{"formula": "copper niobium oxide (CuNbO3)", "sg": "R-3c", "xc": "SevenNet-0 (machine-learned potential)", "Voigt–Reuss–Hill shear modulus [GPa]": 55.59, "polycrystalline Young's modulus (Hill) [GPa]": 152.8, "C11 [GPa]": 309.6, "C12 [GPa]": 193.1, "C13 [GPa]": 156.9, "C33 [GPa]": 229.5}
{"formula": "SnS", "sg": "Pnma", "xc": "DFT (r2SCAN)", "remark": "doubtful: it relaxed to a cell whose proportions differ from the given one's by over 8%", "Voigt–Reuss–Hill shear modulus [GPa]": 18.28, "polycrystalline Young's modulus (Hill) [GPa]": 44.38, "Poisson's ratio (Voigt–Reuss–Hill average)": 0.214, "longitudinal sound velocity v_l (polycrystalline) [km s⁻¹]": 3.193, "aggregate shear-wave velocity V_S [km s⁻¹]": 1.927, "experiment": "shear modulus = 14.5 GPa (ultrasonic pulse echo), Young's modulus = 39.6 GPa (ultrasonic pulse echo), Poisson's ratio = 0.37 (ultrasonic pulse echo), longitudinal speed of sound = 3715 m/s, or 3.715 km/s (ultrasonic pulse echo), transverse speed of sound = 1701 m/s (ultrasonic pulse echo)"}
{"formula": "strontium magnesium oxide (SrMgO2)", "sg": "R-3m", "xc": "DFT (LDA)", "Voigt–Reuss–Hill shear modulus [GPa]": 65.23, "polycrystalline Young's modulus (Hill) [GPa]": 166.7, "C11 [GPa]": 192.1, "C12 [GPa]": 93.89, "C13 [GPa]": 74.28}
{"formula": "intermetallic Ni3Pd", "sg": "C2/m", "xc": "EAM (force field)", "Voigt–Reuss–Hill shear modulus [GPa]": 59.91, "polycrystalline Young's modulus (Hill) [GPa]": 159.3, "Poisson's ratio (Voigt–Reuss–Hill average)": 0.330, "longitudinal sound velocity v_l (polycrystalline) [km s⁻¹]": 4.913, "aggregate shear-wave velocity V_S [km s⁻¹]": 2.478, "Debye temperature from elastic constants [K]": 361.1}
{"formula": "tetragonal BiOCl", "sg": "P4/nmm", "xc": "RPBE+D3", "Voigt–Reuss–Hill shear modulus [GPa]": 25.04, "polycrystalline Young's modulus (Hill) [GPa]": 64.04, "C11 [GPa]": 118.7, "C12 [GPa]": 58.27, "C13 [GPa]": 28.58}
{"formula": "Ga7N6As", "sg": "R3m", "xc": "GFN1-xTB (tight binding)", "Voigt–Reuss–Hill shear modulus [GPa]": 40.29, "polycrystalline Young's modulus (Hill) [GPa]": 104.5, "C11 [GPa]": 148.0, "C12 [GPa]": 55.75, "C13 [GPa]": 49.83, "C33 [GPa]": 165.6}
{"formula": "strontium hafnium lead oxide (Sr2HfPbO6)", "sg": "P4/mmm", "xc": "SevenNet-0 (machine-learned potential)", "Voigt–Reuss–Hill shear modulus [GPa]": 71.62, "polycrystalline Young's modulus (Hill) [GPa]": 181.7, "C11 [GPa]": 225.8, "C12 [GPa]": 107.2, "C13 [GPa]": 62.96, "C33 [GPa]": 257.8}
{"formula": "aluminum tantalum niobium oxide (Al2TaNbO8)", "sg": "Imm2", "xc": "PET-OMat-S (machine-learned potential)", "Voigt–Reuss–Hill shear modulus [GPa]": 87.05, "polycrystalline Young's modulus (Hill) [GPa]": 228.8, "Poisson's ratio (Voigt–Reuss–Hill average)": 0.315, "longitudinal sound velocity v_l (polycrystalline) [km s⁻¹]": 7.371, "aggregate shear-wave velocity V_S [km s⁻¹]": 3.834, "Debye temperature from elastic constants [K]": 580.6}
{"formula": "MnV2RuO6", "sg": "R3", "xc": "PET-OMat-S (machine-learned potential)", "Voigt–Reuss–Hill shear modulus [GPa]": 52.73, "polycrystalline Young's modulus (Hill) [GPa]": 142.9, "C11 [GPa]": 224.0, "C12 [GPa]": 139.8, "C13 [GPa]": 131.0, "C33 [GPa]": 223.9}
{"formula": "B2NP", "sg": "P3m1", "xc": "MACE-MPA-0 (machine-learned potential)", "Voigt–Reuss–Hill shear modulus [GPa]": 91.59, "polycrystalline Young's modulus (Hill) [GPa]": 236.3, "C11 [GPa]": 278.7, "C12 [GPa]": 108.9, "C13 [GPa]": 120.5, "C33 [GPa]": 483.8}
{"formula": "cadmium sulfide (CdS)", "sg": "R-3m", "case": "keeping the MnS lattice", "xc": "DFT-PBE", "Voigt–Reuss–Hill shear modulus [GPa]": 54.85, "polycrystalline Young's modulus (Hill) [GPa]": 149.2, "C11 [GPa]": 247.5, "C12 [GPa]": 129.4, "C13 [GPa]": 156.5, "C33 [GPa]": 218.8, "experiment": "unstrained CdS (P63mc): Young's modulus = 42 GPa; unstrained CdS (hexagonal, P63mc): shear modulus = 15 GPa (polycrystal, 293 K)"}
{"formula": "BiSbTe3", "sg": "Pmc21", "xc": "PET-OMAD-S+D3(BJ) (machine-learned potential)", "Voigt–Reuss–Hill shear modulus [GPa]": 15.83, "polycrystalline Young's modulus (Hill) [GPa]": 41.67, "Poisson's ratio (Voigt–Reuss–Hill average)": 0.317, "longitudinal sound velocity v_l (polycrystalline) [km s⁻¹]": 2.734, "aggregate shear-wave velocity V_S [km s⁻¹]": 1.417, "Debye temperature from elastic constants [K]": 151.8}
{"formula": "ruthenium cobalt boride (RuCoB2)", "sg": "I-4m2", "xc": "PET-OMat-S (machine-learned potential)", "Voigt–Reuss–Hill shear modulus [GPa]": 84.02, "polycrystalline Young's modulus (Hill) [GPa]": 228.2, "C11 [GPa]": 363.9, "C12 [GPa]": 218.8, "C13 [GPa]": 234.6, "C33 [GPa]": 312.2}
{"formula": "zinc mercury telluride (Zn2HgTe3)", "sg": "Imm2", "xc": "Stillinger-Weber (force field)", "Voigt–Reuss–Hill shear modulus [GPa]": 17.78, "polycrystalline Young's modulus (Hill) [GPa]": 47.49, "Poisson's ratio (Voigt–Reuss–Hill average)": 0.336, "longitudinal sound velocity v_l (polycrystalline) [km s⁻¹]": 3.308, "aggregate shear-wave velocity V_S [km s⁻¹]": 1.644, "Debye temperature from elastic constants [K]": 176.7}
{"formula": "RuRhAl2", "sg": "Pm", "xc": "SevenNet-l3i5 (machine-learned potential)", "Voigt–Reuss–Hill shear modulus [GPa]": 71.96, "polycrystalline Young's modulus (Hill) [GPa]": 192.5, "Poisson's ratio (Voigt–Reuss–Hill average)": 0.337, "longitudinal sound velocity v_l (polycrystalline) [km s⁻¹]": 6.079, "aggregate shear-wave velocity V_S [km s⁻¹]": 3.011, "Debye temperature from elastic constants [K]": 422.7}
{"formula": "SbRuO3", "sg": "R3c", "xc": "SevenNet-l3i5 (machine-learned potential)", "Voigt–Reuss–Hill shear modulus [GPa]": 35.10, "polycrystalline Young's modulus (Hill) [GPa]": 97.09, "C11 [GPa]": 214.9, "C12 [GPa]": 174.8, "C13 [GPa]": 102.7, "C33 [GPa]": 139.4}
{"formula": "wurtzite AlAs", "sg": "P63mc", "xc": "MACE-MPA-0 (machine-learned potential)", "Voigt–Reuss–Hill shear modulus [GPa]": 34.47, "polycrystalline Young's modulus (Hill) [GPa]": 91.18, "C11 [GPa]": 132.6, "C12 [GPa]": 66.15, "C13 [GPa]": 53.09, "C33 [GPa]": 161.3, "experiment": "AlAs (F-43m): shear modulus = 42.4 GPa, Young's modulus = 116 GPa"}
{"formula": "cadmium copper aluminum oxide (CdCuAl4O8)", "sg": "F-43m", "xc": "MACE-MPA-0 (machine-learned potential)", "Voigt–Reuss–Hill shear modulus [GPa]": 67.61, "polycrystalline Young's modulus (Hill) [GPa]": 178.8, "C11 [GPa]": 219.8, "C12 [GPa]": 141.9, "C44 [GPa]": 97.76, "Poisson's ratio (Voigt–Reuss–Hill average)": 0.322}
{"formula": "BeCd2ZnSe4", "sg": "Pmm2", "xc": "PET-OMat-S (machine-learned potential)", "Voigt–Reuss–Hill shear modulus [GPa]": 22.67, "polycrystalline Young's modulus (Hill) [GPa]": 59.42}
{"formula": "PbGeSi4N8", "sg": "Pm", "xc": "PET-MAD-S 1.6 (machine-learned potential)", "Voigt–Reuss–Hill shear modulus [GPa]": 79.95, "polycrystalline Young's modulus (Hill) [GPa]": 207.0, "Poisson's ratio (Voigt–Reuss–Hill average)": 0.295, "longitudinal sound velocity v_l (polycrystalline) [km s⁻¹]": 7.362, "aggregate shear-wave velocity V_S [km s⁻¹]": 3.972, "Debye temperature from elastic constants [K]": 579.8}
{"formula": "AgNiAl3", "sg": "P3m1", "xc": "SevenNet-0 (machine-learned potential)", "Voigt–Reuss–Hill shear modulus [GPa]": 25.88, "polycrystalline Young's modulus (Hill) [GPa]": 72.07, "C11 [GPa]": 151.5, "C12 [GPa]": 104.9, "C13 [GPa]": 87.01, "C33 [GPa]": 145.1}
{"formula": "silver chromium disulfide (AgCrS2)", "sg": "R3m", "xc": "DFT (r2SCAN)", "Voigt–Reuss–Hill shear modulus [GPa]": 32.85, "polycrystalline Young's modulus (Hill) [GPa]": 87.45, "C11 [GPa]": 131.7, "C12 [GPa]": 49.56, "C13 [GPa]": 61.82, "C33 [GPa]": 179.8}
{"formula": "lanthanum cobalt manganese silicide (LaCoMnSi2)", "sg": "I-4m2", "xc": "SevenNet-0 (machine-learned potential)", "Voigt–Reuss–Hill shear modulus [GPa]": 39.46, "polycrystalline Young's modulus (Hill) [GPa]": 104.9, "C11 [GPa]": 175.7, "C12 [GPa]": 85.69, "C13 [GPa]": 85.28, "C33 [GPa]": 101.6}
{"formula": "nickel oxide (NiO)", "sg": "R-3m", "xc": "DFT (r2SCAN)", "Voigt–Reuss–Hill shear modulus [GPa]": 101.5, "polycrystalline Young's modulus (Hill) [GPa]": 263.8, "C11 [GPa]": 350.7, "C12 [GPa]": 147.1, "C13 [GPa]": 162.2, "C33 [GPa]": 323.6, "experiment": "shear modulus = 89.5 GPa (trigonal, single crystal, 300 K, Hill average from single-crystal constants, ultrasonic pulse), Young's modulus = 231.9 GPa (single crystal, 298 K, Voigt-Reuss-Hill average of measured pseudocubic elastic constants)"}
{"formula": "sodium mercury bromide (NaHgBr2)", "sg": "R-3m", "xc": "PET-OMat-S (machine-learned potential)", "Voigt–Reuss–Hill shear modulus [GPa]": 7.37, "polycrystalline Young's modulus (Hill) [GPa]": 19.68, "C11 [GPa]": 29.14, "C12 [GPa]": 14.22, "C13 [GPa]": 15.79, "C33 [GPa]": 29.96}
{"formula": "Ag2CuSn", "sg": "I-4m2", "xc": "MACE-MPA-0 (machine-learned potential)", "Voigt–Reuss–Hill shear modulus [GPa]": 13.51, "polycrystalline Young's modulus (Hill) [GPa]": 38.17, "C11 [GPa]": 84.60, "C12 [GPa]": 66.81, "C13 [GPa]": 67.56, "C33 [GPa]": 86.55}
{"formula": "zinc tin oxide (ZnSnO2)", "sg": "P4mm", "xc": "vdW-DF2", "Voigt–Reuss–Hill shear modulus [GPa]": 14.29, "polycrystalline Young's modulus (Hill) [GPa]": 39.02, "C11 [GPa]": 100.7, "C12 [GPa]": 98.12, "C13 [GPa]": 28.21}
{"formula": "magnesium tin nitride (MgSnN2)", "sg": "P3m1", "xc": "DFT (LDA)", "remark": "doubtful", "Voigt–Reuss–Hill shear modulus [GPa]": 65.17, "polycrystalline Young's modulus (Hill) [GPa]": 166.8, "C11 [GPa]": 230.7, "C12 [GPa]": 95.81, "C13 [GPa]": 66.55, "C33 [GPa]": 218.4}
{"formula": "CdIn2S4", "sg": "I-4", "xc": "DFT-PBEsol", "Voigt–Reuss–Hill shear modulus [GPa]": 16.09, "polycrystalline Young's modulus (Hill) [GPa]": 40.97, "C11 [GPa]": 40.54, "C12 [GPa]": 23.63, "C13 [GPa]": 24.71}
{"formula": "hexagonal boron nitride", "xc": "GFN1-xTB (tight binding)", "Voigt–Reuss–Hill shear modulus [GPa]": 79.69, "polycrystalline Young's modulus (Hill) [GPa]": 197.6, "C11 [GPa]": 843.7, "C12 [GPa]": 240.0, "C13 [GPa]": 1.30, "C33 [GPa]": 10.65, "experiment": "Young's modulus = 33.78 GPa (hexagonal, ceramic, 298 K, hot-pressed, perpendicular to pressing), C11 = 811 GPa (hexagonal layered, inelastic x-ray scattering), C12 = 130 GPa (hexagonal, highly oriented pyrolytic), C33 = 27 GPa (hexagonal layered, inelastic x-ray scattering); BN (cubic, F-43m): shear modulus = 409 GPa (isotropic average)"}
{"formula": "intermetallic Fe7Ni", "sg": "C2/m", "xc": "EAM (force field)", "Voigt–Reuss–Hill shear modulus [GPa]": 77.03, "polycrystalline Young's modulus (Hill) [GPa]": 203.5, "Poisson's ratio (Voigt–Reuss–Hill average)": 0.321, "longitudinal sound velocity v_l (polycrystalline) [km s⁻¹]": 5.996, "aggregate shear-wave velocity V_S [km s⁻¹]": 3.080, "Debye temperature from elastic constants [K]": 455.1}
{"formula": "Al3As2Sb", "sg": "P3m1", "xc": "PET-MAD-S 1.6 (machine-learned potential)", "Voigt–Reuss–Hill shear modulus [GPa]": 34.53, "polycrystalline Young's modulus (Hill) [GPa]": 87.12, "C11 [GPa]": 110.6, "C12 [GPa]": 37.61, "C13 [GPa]": 31.29, "C33 [GPa]": 126.8}